Calculated properties

Crystal	Symmetry	Method	Remark	Heat of formation [eV/atom]	observed
Ga3P2As	C222, no. 21	PBE	-	-0.4	-
vacancy-ordered double perovskite Rb2SnBr6	-	r2SCAN	-	-1.5	-
Pt3Al4	C2/m	PBE	doubtful: it includes the strain energy of another functional's geometry	-0.7	-
NbSn2S3Se3	P3m1, no. 156	PBE	doubtful: it includes the strain energy of another functional's geometry	-0.5	-
SrNi2Ge2	I4/mmm, no. 139	MACE-MPA-0 (machine-learned potential)	-	-0.5	-
CdHfO3	R32	MACE-MPA-0+D3(BJ) (machine-learned potential)	-	-2.7	-
HfTi2MoN4	P3m1, no. 156	PET-MAD-S 1.6 (machine-learned potential)	-	-1.5	-
TaOTe	Pmn21, no. 31	PBE	-	-1.2	-
BaSr2Ti3O9	P-3m1	r2SCAN	-	-3.5	-
SmVC2	P63/mmc	PBE	-	-0.3	-
Al3B5As8	P3m1, no. 156	r2SCAN+D3(BJ)	-	0.2	-
TaNbN2	P3m1, no. 156	PBEsol	-	-0.9	-
MgCdCo2O4	Pm, no. 6	PBEsol	-	-1.2	-
Fe4Co3Ni	Cmmm, no. 65	r2SCAN	doubtful: it includes the strain energy of another functional's geometry	-0.1	-
Ba2SrHf3O9	Cmmm, no. 65	TPSS	doubtful: it includes the strain energy of another functional's geometry	-3.5	-
Ta4WZr2C7	Cm, no. 8	r2SCAN	-	-0.7	-
Cs2LiScCl6	R-3m, no. 166	LDA	-	-2.3	-
Pt3GeSi	Cmcm	PBEsol	doubtful: it includes the strain energy of another functional's geometry	-0.6	-
Nb2TiMoO8	Pmmm, no. 47	PBE	doubtful: it includes the strain energy of another functional's geometry	-2.6	-
Pb2GeSiO8	P3m1, no. 156	PBE	doubtful: it includes the strain energy of another functional's geometry	-1.0	-
ZnSiO3	Pnma, no. 62	PBE	doubtful: it includes the strain energy of another functional's geometry	-2.0	ZnSiO3 (phase not stated): formation enthalpy = -1262 kJ/mol
Cu2GaAl3	Pmmm, no. 47	PBE+D3(BJ)	-	0.0	-
CsBa2AsBr2	P-6m2, no. 187	r2SCAN	-	-1.9	-
Ga2InAlSb4	P3m1, no. 156	LDA	-	-0.1	-
PtPdSi2	Pm, no. 6	PBEsol	-	-0.7	-
HfSi6C4Ge3	R3m, no. 160	PET-OMAD-S (machine-learned potential)	-	0.1	-
MoWP2I2	P-6m2, no. 187	LAK	doubtful: it includes the strain energy of another functional's geometry	0.3	-
CaTeO4	P6222, no. 180	PW91	doubtful: it includes the strain energy of another functional's geometry	-1.7	-
TaSiAs	P4/nmm, no. 129	PBE	-	-0.5	-
HgSO4	F-43m, no. 216	PBE	-	-0.8	HgSO4 (Pmn21): formation enthalpy = -707.4 kJ/mol, or -1.222 eV/atom (powder, standard thermochemical table)
Li2Cd2NP	R3m, no. 160	PBE+D3(BJ)	doubtful: it includes the strain energy of another functional's geometry	-0.2	-
Ga3InO6	Cm, no. 8	r2SCAN	doubtful: it includes the strain energy of another functional's geometry	-1.9	-